Calculated properties

## InIrTiCa in #216
PBEsol results
density: 9.208 g/cm³
mean distance to the nearest neighbour: 2.849 Å
lattice constant a: 6.580 Å
mean distance from the Ca site to its 8 nearest neighbours: 2.849 Å

## SnInTi6 in #200
r2SCAN results
density: 6.024 g/cm³
mean distance to the nearest neighbour: 2.691 Å
lattice constant a: 5.236 Å
mean distance from the Sn site to its 12 nearest neighbours: 2.928 Å

## ordered RuRh2In0.5Ga2.5 in #139
r2SCAN results
density: 10.65 g/cm³
mean distance to the nearest neighbour: 2.613 Å
lattice constant a: 4.298 Å
lattice constant c: 18.17 Å
mean distance from Ga to its 8 nearest neighbours: 2.621 Å
mean distance from In to its 8 nearest neighbours: 2.672 Å

## C4SiGe3 in R3m
r2SCAN results
density: 4.693 g/cm³
mean distance to the nearest neighbour: 1.798 Å
lattice constant a: 2.986 Å
lattice constant c: 40.42 Å
mean distance from the C site to its 4 nearest neighbours: 1.819 Å

## antiperovskite SnSr3O in #221, [001] axis strained uniaxially by +0.8%
r2SCAN results
density: 4.821 g/cm³
mean distance to the nearest neighbour: 2.787 Å
shortest distance from O to its first shell of neighbours: 2.569 Å
longest distance from O to its first shell of neighbours: 2.594 Å
mean transverse strain: -0.167 %
lab value: unstrained SnSr3O (perovskite type, Pm-3m): density = 4.78 g/cm³

## Bi2PdBa in #63
PBEsol results
density: 9.147 g/cm³
mean distance to the nearest neighbour: 2.957 Å
lattice constant a: 4.978 Å
lattice constant b: 19.02 Å
lattice constant c: 5.074 Å
mean distance from the Bi site to its first shell of neighbours: 2.852 Å

## W3Nb5 in #155
r2SCAN results
density: 12.00 g/cm³
mean distance to the nearest neighbour: 2.661 Å
lattice constant a: 7.432 Å
lattice constant c: 8.818 Å
mean distance from W to its 12 nearest neighbours: 2.972 Å
mean distance from Nb to its 12 nearest neighbours: 2.953 Å

## Ca3NAs in #194
HSE06 results
density: 3.126 g/cm³
mean distance to the nearest neighbour: 2.511 Å
lattice constant a: 6.617 Å
lattice constant c: 5.859 Å
mean distance from the As site to its 12 nearest neighbours: 3.439 Å

## ZrCr5Ga2 in P-4m2
r2SCAN results
density: 7.654 g/cm³
mean distance to the nearest neighbour: 2.299 Å
lattice constant a: 4.779 Å
lattice constant c: 4.662 Å
mean distance from the Zr site to its 2 nearest neighbours: 2.331 Å

## ZnPSe3 in R-3
HSE06+D3 results
density: 4.772 g/cm³
mean distance to the nearest neighbour: 2.281 Å
lattice constant a: 6.272 Å
lattice constant c: 20.42 Å
mean distance from Se to its nearest neighbour: 2.183 Å
lab value: a = 6.287, c = 19.934 Å (295 K, powder X-ray diffraction)

## PdBaAs2 in #63
PBEsol results
density: 7.186 g/cm³
mean distance to the nearest neighbour: 2.734 Å
lattice constant a: 4.659 Å
lattice constant b: 17.17 Å
lattice constant c: 4.547 Å
mean distance from the As site to its first shell of neighbours: 2.572 Å
lab value: a = 4.678, b = 17.33, c = 4.574 Å (X-ray diffraction, on the paper's own axes)

## InGa3PBi3 in #25
r2SCAN results
density: 6.747 g/cm³
mean distance to the nearest neighbour: 2.658 Å
lattice constant a: 4.378 Å
lattice constant b: 4.382 Å
lattice constant c: 12.60 Å
mean distance from the Bi site to its 4 nearest neighbours: 2.768 Å

## CuKC2 in #123
r2SCAN results
density: 2.362 g/cm³
mean distance to the nearest neighbour: 1.849 Å
lattice constant a: 4.260 Å
lattice constant c: 4.906 Å
mean distance from the K site to its 8 nearest neighbours: 3.076 Å

## SrInBi in P3m1
r2SCAN results
density: 6.461 g/cm³
mean distance to the nearest neighbour: 3.169 Å
lattice constant a: 4.739 Å
lattice constant c: 5.438 Å
mean distance from the Bi site to its 6 nearest neighbours: 3.230 Å

## ordered YSi1.5Ge0.5 in #20
r2SCAN results
density: 4.677 g/cm³
mean distance to the nearest neighbour: 2.589 Å
lattice constant a: 5.590 Å
lattice constant b: 15.20 Å
lattice constant c: 5.593 Å
mean distance from Si to its 3 nearest neighbours: 2.395 Å

## RbI in F-43m
r2SCAN results
density: 2.468 g/cm³
mean distance to the nearest neighbour: 3.594 Å
lattice constant a: 8.299 Å
shortest distance from Rb to another atom: 3.594 Å
lab value: RbI (NaCl type, Fm-3m): density = 3.55 g/cm³